First-principles data

According to M11, K8Au2TeCl5 (#42) (near configuration) has a calculated widest DOS gap near the Fermi level E_F of 6.664 eV and a calculated E_LUMO − E_HOMO of 6.664 eV. At the PBEsol+D3 level, Mg2CdZnTe4 (#8) shows a calculated widest DOS gap near the Fermi level E_F of 1.224 eV and a calculated E_LUMO − E_HOMO of 1.224 eV. At the BEEF-vdW level, Pb6S2Se3Te (#2) shows a calculated widest DOS gap near the Fermi level E_F of 0.439 eV and a calculated E_LUMO − E_HOMO of 0.439 eV. At the optB86b-vdW level, Mg3Cd2ZnTe6 (P-4m2) shows a calculated widest DOS gap near the Fermi level E_F of 1.403 eV and a calculated E_LUMO − E_HOMO of 1.403 eV. According to HSE, c-indium oxide has a calculated widest DOS gap near the Fermi level E_F of 2.608 eV and a calculated E_LUMO − E_HOMO of 2.608 eV. Measurements on In2O3 (Ia-3) find an optical gap of 3.75 eV (direct, undoped). According to LDA, Te replacing Se (Te_{Se}) in AgAlSnSe4 (#82) (substitution level 1/20) has a calculated widest DOS gap near the Fermi level E_F of 0.964 eV and a calculated E_LUMO − E_HOMO of 0.964 eV. Experimentally, undoped AgAlSnSe4 (tetragonal) has a band gap of 1.85 eV. At the HSE level, Ca2LaAgF8 (#139) shows a calculated widest DOS gap near the Fermi level E_F of 5.553 eV and a calculated E_LUMO − E_HOMO of 5.553 eV. According to r²SCAN, a neutral S vacancy (V_{S}) (site 1 of 5) in a sheet of Ta2Mo3S10 (30-atom supercell) has a calculated widest DOS gap near the Fermi level E_F of 0.364 eV and a calculated E_LUMO − E_HOMO of 0.000 eV. According to HSE, Ga7SeN8 (#8) (far configuration) has a calculated widest DOS gap near the Fermi level E_F of 1.754 eV, a calculated E_LUMO − E_HOMO of 1.754 eV and an energy of the pair relative to the two isolated defects of -0.944 eV. According to LDA, ordered WSe1.5Te0.5 (#187) has a calculated widest DOS gap near the Fermi level E_F of 0.775 eV and a calculated E_LUMO − E_HOMO of 0.775 eV. According to HSE, Br replacing Cl (Br_{Cl}) (site 1 of 2) in Rb2ReFCl5 (#107) (substitution level 1/20) has a calculated widest DOS gap near the Fermi level E_F of 2.807 eV, a calculated E_LUMO − E_HOMO of 2.807 eV, a net spin magnetic moment per cell of 12 μ_B and a largest atomic spin magnetic moment of 1.662 μ_B. According to r²SCAN, Sb replacing Ge (Sb_{Ge}) (site 5 of 5) in germanium carbide (#156) (x_Sb = 5%) has a calculated widest DOS gap near the Fermi level E_F of 2.018 eV and a calculated E_LUMO − E_HOMO of 0.000 eV. At the HSE level, Sr3GeO (Pnma) shows a calculated widest DOS gap near the Fermi level E_F of 0.743 eV and a calculated E_LUMO − E_HOMO of 0.743 eV. According to TPSS, orthorhombic zinc silicon nitride has a calculated widest DOS gap near the Fermi level E_F of 3.318 eV and a calculated E_LUMO − E_HOMO of 3.318 eV. At the HSE level, Ga substituting for Zn in Cu2ZnSnO4 (C2/m) (1 in 4) shows a calculated widest DOS gap near the Fermi level E_F of 1.363 eV and a calculated E_LUMO − E_HOMO of 0.000 eV. At the HSE06+D3(BJ) level, HfSnS2Se2 (#164) shows a calculated widest DOS gap near the Fermi level E_F of 0.895 eV and a calculated E_LUMO − E_HOMO of 0.895 eV. At the DD-RSH-CAM level, Sn replacing Si (Sn_{Si}) in magnesium metasilicate ilmenite (substitution level 1/14) shows a calculated widest DOS gap near the Fermi level E_F of 9.629 eV and a calculated E_LUMO − E_HOMO of 9.629 eV. In the lab, undoped MgSiO3 (enstatite, Pbca) shows a band gap of 8.8 eV (300 K, normal-incidence specular reflectance). According to GW (G0W0 from r2SCAN), La2TaNbO8 (#5) has a calculated widest DOS gap near the Fermi level E_F of 5.421 eV and a calculated E_LUMO − E_HOMO of 5.421 eV. According to HISS, ordered PbS0.5Te0.5 (#160) has a calculated widest DOS gap near the Fermi level E_F of 1.536 eV and a calculated E_LUMO − E_HOMO of 1.536 eV. At the r²SCAN level, InSnBr3 (#161) shows a calculated widest DOS gap near the Fermi level E_F of 1.785 eV and a calculated E_LUMO − E_HOMO of 1.785 eV. According to DD-r2SCANH, calcium peroxide (#15) has a calculated widest DOS gap near the Fermi level E_F of 7.148 eV and a calculated E_LUMO − E_HOMO of 7.148 eV. At the r2SCAN+D3(BJ) level, Mg3Y2Si3N8 (#6) shows a calculated widest DOS gap near the Fermi level E_F of 1.573 eV and a calculated E_LUMO − E_HOMO of 1.573 eV. At the DD-RSH-CAM level, lead metastannate (#15) shows a calculated widest DOS gap near the Fermi level E_F of 3.576 eV and a calculated E_LUMO − E_HOMO of 3.576 eV. When PbSnO3 (Fd-3m) is measured, the band gap is 2.8 eV (powder, UV-vis diffuse reflectance). According to GGA-PBEsol, γ-gallium selenide has a calculated widest DOS gap near the Fermi level E_F of 0.760 eV and a calculated E_LUMO − E_HOMO of 0.760 eV. When GaSe (R3m) is measured, the band gap is 2.1 eV (Photoluminescence).